Benchmark for C4H4IN3 (Cmce)

Volume: experiment: 12.66 Å³/atom (295 K, diffraction) | calculated: r²SCAN+rVV10 11.92 Å³/atom